## CaHOBr (space group P63mc), on the lattice of SrHOBr
r2SCAN results
lowest optical phonon at the zone centre (negative if imaginary): 42.34 cm⁻¹
mean electronic relative permittivity: 2.837
long-wavelength refractive index (mean over directions): 1.684
birefringence (extraordinary less ordinary index): -0.013

## B2NP (space group R3m), under biaxial strain of +4.5% in the (10-10) plane
QSGW results
computed band gap: 0.9 eV

## SrCaGe2 (space group Amm2)
MACE-MPA-0 (machine-learned potential) results
volume: 27 Å³/atom

## AuScO2 (space group R-3m), under biaxial strain of +2% in the (0001) plane
SCAN+rVV10 results
computed band gap: 2.1 eV

## MnSiO3 (space group R-3), +1.6% biaxial strain in the (0001) plane
HISS results
volume: 10 Å³/atom
lab value: unstrained MnSiO3 (P-1): volume 11.60 Å³/atom (diffraction)

## InNb4B2P (space group P-6m2)
PBEsol results
elastic constant C33: 311.6 GPa
elastic constant C44: 144.1 GPa
Poisson's ratio (Hill average): 0.246
longitudinal speed of sound in a polycrystal: 6.604 km/s
transverse speed of sound in a polycrystal: 3.834 km/s
elastic Debye temperature: 513.2 K

## Al2Ag2La (space group I4/mmm), +1% strain applied along the [110] axis
HSE06 results
volume: 22 Å³/atom

## CdCsP (space group P6_3/mmc)
B3LYP results
computed smallest direct gap: 1.227 eV